Q: What does PET-OMat-S+D3(BJ) (machine-learned potential) give for MoWS₂Te₂ in P3m1, no. 156 (remark: without LO-TO splitting)?
A: The highest-frequency Γ mode without LO–TO splitting is 426 1/cm.

Q: What does SevenNet-l3i5 (machine-learned potential) give for CuAgSc₂Cl₈ in P-4, no. 81 (remark: without LO-TO splitting)?
A: The highest-frequency Γ mode without LO–TO splitting is 359 1/cm.

Task: estimate the DFT (PBEsol) result for hexagonal LiO in P63/mmc (+1.5% biaxial strain in the (0001) plane, other dimensions held) (remark: without LO-TO splitting).
Answer: highest-frequency Γ mode without LO–TO splitting 826 1/cm
Experimentally, unstrained LiO (P63/mmc) has a highest zone-centre phonon of 790 cm⁻¹ (powder, Raman).

Task: estimate the r2SCAN meta-GGA result for GaIn3N4 in P-43m (remark: without LO-TO splitting).
Answer: highest-frequency Γ mode without LO–TO splitting 611 1/cm

Q: What does DFT (PBE) give for MgZnO2 in R-3m (+1% uniaxial strain along [1-100]) (remark: without LO-TO splitting)?
A: The highest-frequency Γ mode without LO–TO splitting is 522 1/cm.

Q: What does DFT (PBE) give for GaInAsSb in Pmm2, no. 25 (+1.2% biaxial strain parallel to (001)) (remark: without LO-TO splitting)?
A: The highest-frequency Γ mode without LO–TO splitting is 209 1/cm.

Task: estimate the DFT (PBEsol) result for Zn₃MgS₄ in P3m1, no. 156 (-0.75% biaxial strain parallel to (0001)) (remark: without LO-TO splitting).
Answer: highest-frequency Γ mode without LO–TO splitting 394 1/cm

Q: What does MACE-MPA-0 (machine-learned potential) give for Mg4SeTe3 in P-4m2 (-0.75% biaxial strain in the (100) plane) (remark: without LO-TO splitting)?
A: The highest-frequency Γ mode without LO–TO splitting is 275 1/cm.